r2SCAN gives monoclinic Mg-Au-Ag compound Mg2Au3Ag4 [No. 12] a mean atomic volume of 17.3 Å^3/atom. r2SCAN gives tetragonal cadmium tin sulfide (Cd2SnS4) [No. 82] a mean atomic volume of 25.8 Å^3/atom. PET-OMat-S (machine-learned potential) gives cubic Hf-Fe-Cu compound Hf2FeCu [No. 225] a mean atomic volume of 16.1 Å^3/atom. r2SCAN gives monoclinic Ta3SiGe5 [No. 5] a mean atomic volume of 15.8 Å^3/atom. SCAN gives Sr3PbO4 [Pm-3m] a mean atomic volume of 17.2 Å^3/atom. PBEsol gives orthorhombic calcium magnesium fluoride (Ca3MgF8) [No. 71] a mean atomic volume of 14.4 Å^3/atom. r2SCAN predicts that monoclinic ordered Ba2.5Sr0.5S2O [No. 12] has a mean atomic volume of 28.3 Å^3/atom. LDA predicts that monoclinic Ca7Ba2Se3Te6 [No. 8] has a mean atomic volume of 30.3 Å^3/atom. r2SCAN predicts that Ti2PtNi2 [P4/mbm] has a mean atomic volume of 13.4 Å^3/atom. r2SCAN predicts that orthorhombic lutetium titanium oxide (Lu2TiO5) [No. 63] has a mean atomic volume of 13.9 Å^3/atom. When LiC2HO2 (P-1) is measured, the volume is 9.79 Å³/atom (120 K, diffraction). r2SCAN gives triclinic LiC2HO2 [No. 2] a mean atomic volume of 9.7 Å^3/atom. PBEsol gives cubic magnesium copper oxide (MgCu3O4) [No. 221] a mean atomic volume of 9.1 Å^3/atom. When Nb3Ge (Pm-3n) is measured, the volume is 17.25 Å³/atom (diffraction). PET-MAD-S 1.6 (machine-learned potential) predicts that A15 Nb3Ge has a mean atomic volume of 17.2 Å^3/atom. PET-OMat-S (machine-learned potential) gives monoclinic Ru-Zn-Cd compound RuZn3Cd3 [No. 12] a mean atomic volume of 18.4 Å^3/atom. r2SCAN gives rhombohedral Y-Zr-Zn compound YZr2Zn9 [No. 166] a mean atomic volume of 16.5 Å^3/atom. PBEsol gives rhombohedral V-Cd-Ga compound VCd3Ga3 [No. 166] a mean atomic volume of 18.4 Å^3/atom. r²SCAN+SOC gives Nb3C2 [R-3c] a mean atomic volume of 13.0 Å^3/atom. EAM (force field) gives ZrTi7Au2Ag2 [I4mm] (remark: doubtful: it relaxed to a cell whose proportions differ from the given one's by over 8%) a mean atomic volume of 18.4 Å^3/atom. HSE06 predicts that orthorhombic ordered Rb0.5Li0.5Cl [No. 63] has a mean atomic volume of 27.3 Å^3/atom. r2SCAN predicts that LaCuRhGe2 [I-4m2] has a mean atomic volume of 18.5 Å^3/atom. rigid-ion Morse (force field) predicts that tetragonal ordered Mg0.5Zn0.5O [No. 115] has a mean atomic volume of 11.9 Å^3/atom. HSE06 predicts that monoclinic Y-Mg-Ga compound Y3Mg2Ga [No. 12] has a mean atomic volume of 25.6 Å^3/atom. r²SCAN+SOC gives RuPt2 [I4/mmm] a mean atomic volume of 14.7 Å^3/atom. EAM (force field) predicts that Mg2Pd5Ag2Au3 [C2/m] has a mean atomic volume of 16.5 Å^3/atom. PBEsol gives Hf4Pt4AlInSb2 [I-4] a mean atomic volume of 20.5 Å^3/atom. rev-vdW-DF2 predicts that monoclinic Sb4Sc3BiSe6Te6 [No. 6] has a mean atomic volume of 28.7 Å^3/atom. PBEsol gives trigonal ordered Cd0.5Hg0.5S [No. 156] a mean atomic volume of 25.0 Å^3/atom. PBEsol gives Ta6FeRu [C2/m] a mean atomic volume of 16.1 Å^3/atom. PBEsol gives orthorhombic Mn-Fe-Co compound Mn2Fe2Co3 [No. 44] (remark: doubtful) a mean atomic volume of 10.3 Å^3/atom. PBEsol gives WRuCu2Al6 [Amm2] a mean atomic volume of 14.0 Å^3/atom. optB88-vdW gives monoclinic La-Ir-Al compound La2Ir2Al3 [No. 12] a mean atomic volume of 21.3 Å^3/atom. PBEsol gives rhombohedral Y-Ir-Pd compound Y4Ir2Pd [No. 166] a mean atomic volume of 22.2 Å^3/atom.